{"formula": "TiVO4", "sg": "Pc", "case": "(001) biaxial strain, ε = +0.75%", "xc": "PBE", "mean atomic volume [A^3/atom]": 10.5}
{"formula": "CoFe", "sg": "P-3m1", "case": "(10-10) biaxial strain, ε = -0.5%", "experimental value": "unstrained CoFe (Pm-3m): volume 11.66 Å³/atom (diffraction)", "xc": "MACE-MPA-0 (machine-learned potential)", "mean atomic volume [A^3/atom]": 11.8}
{"formula": "Mo3Ag", "sg": "Pm-3m", "xc": "r2SCAN", "mean atomic volume [A^3/atom]": 15.8}
{"formula": "B2 MgPd", "case": "+3% [001] uniaxial strain, lateral dimensions fixed", "xc": "AM05", "remark": "without LO-TO splitting", "highest-frequency Γ mode without LO–TO splitting [cm-1]": 241}
{"formula": "GaAl2Sb3", "sg": "P3m1", "xc": "RPBE", "mean atomic volume [A^3/atom]": 31.2}
{"formula": "ZrRuPtSi2", "sg": "I-4m2", "xc": "SCAN", "mean atomic volume [A^3/atom]": 15.3}
{"formula": "GaS", "case": "two-dimensional (2D) nanosheet", "xc": "PW91", "E_vac − E_VBM [eV]": 6.32}
{"formula": "Ni2Ge", "sg": "P63/mmc", "case": "+2% biaxial strain in the (0001) plane, other dimensions held", "xc": "PBE", "N(E) within ~0.2 eV of EF [states/eV per atom]": 0.661, "energy relative to the unstrained structure [meV atom⁻¹]": 12.28, "half-trace of the in-plane stress tensor (compression negative) [GPa]": 8.277}
{"formula": "BN", "case": "two-dimensional (2D) nanosheet, both in-plane lattice constants changed by -1%", "xc": "PET-OMat-S (machine-learned potential)", "lowest zone-center optical phonon frequency (negative if imaginary) [cm-1]": 778.1}
{"formula": "La2YLuO6", "sg": "Pm", "case": "+3% uniaxial strain parallel to [100]", "xc": "PBE", "longest Lu–neighbour distance in the first coordination sphere [angstrom]": 2.388, "mean lateral strain ε_lat [%]": -0.702}
{"formula": "HoVC4", "sg": "Pbam", "xc": "PBE", "ΔHf [eV per atom]": 0.31}
{"formula": "B2 CuPd", "sg": "Pm-3m", "experimental value": "band gap 0 eV (metallic, no gap)", "xc": "SCAN", "theoretical E_gap [eV]": 0.00}
{"formula": "Sr2PH", "sg": "P3m1", "xc": "PBEsol", "mean atomic volume [A^3/atom]": 28.7}
{"formula": "HfZr3CN3", "sg": "P3m1", "xc": "SevenNet-0 (machine-learned potential)", "mean atomic volume [A^3/atom]": 12.4}
{"formula": "Nb2AlCN2", "sg": "I4mm", "xc": "MS2", "N(E) within ~0.2 eV of EF [states/eV per atom]": 0.269}
{"formula": "wurtzite ZnSe", "sg": "P63mc", "case": "-1% biaxial strain in the (0001) plane", "experimental value": "unstrained ZnSe (P63mc): volume 22.39 Å³/atom (diffraction)", "xc": "optB88-vdW", "mean atomic volume [A^3/atom]": 23.8}
{"formula": "ordered CdZr0.5Ti0.5O2S", "sg": "I4mm", "xc": "LDA", "remark": "doubtful", "average high-frequency dielectric constant": 7.456}
{"formula": "MgHfO3", "sg": "P4mm", "xc": "PBEsol", "average electron effective mass [m_0]": 0.40}
{"formula": "Pb3ZrTi2O9", "sg": "P4/mmm", "xc": "r2SCAN", "mean atomic volume [A^3/atom]": 13.0}
{"formula": "ThSbTe", "sg": "P4/nmm", "case": "+1.5% biaxial strain in the (001) plane", "xc": "MACE-MPA-0 (machine-learned potential)", "mean atomic volume [A^3/atom]": 30.5}
{"formula": "ordered Ba0.5Ca0.5HfO3", "sg": "P4/mmm", "xc": "PBE", "theoretical density [g/cm^3]": 7.263, "mean NN distance [angstrom]": 2.238, "lattice parameter a [angstrom]": 4.162, "c [angstrom]": 8.321, "mean distance d_avg of the 12 nearest atoms from the Ca site [angstrom]": 2.902}
{"formula": "ordered W0.8Mo0.2", "sg": "R-3m", "case": "(0001) biaxial strain, ε∥ = +2%, ε⊥ = 0", "xc": "PBEsol", "N(E) within ~0.2 eV of EF [states/eV per atom]": 0.470, "energy relative to the unstrained structure [meV atom⁻¹]": 26.76, "half-trace of the in-plane stress tensor (compression negative) [GPa]": 13.07}
{"formula": "NiCoRuAl3", "sg": "P4mm", "xc": "PBE", "mean atomic volume [A^3/atom]": 12.5}
{"formula": "FeMnVO6", "sg": "P42nm", "xc": "r2SCAN", "magnetization M [μB per atom]": 0.22}
{"formula": "MnS2", "sg": "Pa-3", "experimental value": "MnS2 (pyrite, Pa-3): ordered moment 5 μB (for Mn)", "xc": "revPBE", "N(E) within ~0.4 eV of EF [states/eV per atom]": 0.512, "spin polarisation near the Fermi level [%]": -94.77, "maximum spin magnetic moment on a single atom [μB]": 1.077}
{"formula": "KScTi2O6", "sg": "I-42m", "xc": "MACE-MPA-0 (machine-learned potential)", "ΔHf [eV per atom]": -2.99}
{"formula": "wurtzite SiC", "case": "initial structure: wurtzite", "experimental value": "SiC (3C, F-43m): smallest direct gap 5.8 eV (X5v-X1c critical point transition, assigned with band calculation, reflectivity)", "xc": "LDA", "theoretical direct band gap [eV]": 3.987}
{"formula": "InBPAs", "sg": "R3m", "case": "at 5 GPa", "xc": "PET-OMat-S+D3(BJ) (machine-learned potential)", "mean atomic volume [A^3/atom]": 16.5}
{"formula": "elpasolite K2NaAlF6", "case": "(110) biaxial strain, ε = +3%", "xc": "PBEsol", "εs": 8.6}
{"formula": "tetragonal PbTiO3", "sg": "P4mm", "experimental value": "volume 12.62 Å³/atom (298 K, diffraction)", "xc": "PET-OMat-S (machine-learned potential)", "remark": "doubtful: it relaxed to a cell whose proportions differ from the given one's by over 8%", "mean atomic volume [A^3/atom]": 14.0}
{"formula": "In2AlSbAs2", "sg": "P3m1", "case": "(0001) biaxial strain, ε∥ = +1.6%, ε⊥ = 0", "xc": "PBEsol", "energy relative to the unstrained structure [meV atom⁻¹]": 5.494, "half-trace of the in-plane stress tensor (compression negative) [GPa]": 1.891}
{"formula": "La2AsF2Cl", "sg": "P4mm", "xc": "PET-MAD-S 1.6 (machine-learned potential)", "elastic stiffness c44 [GPa]": 26.62}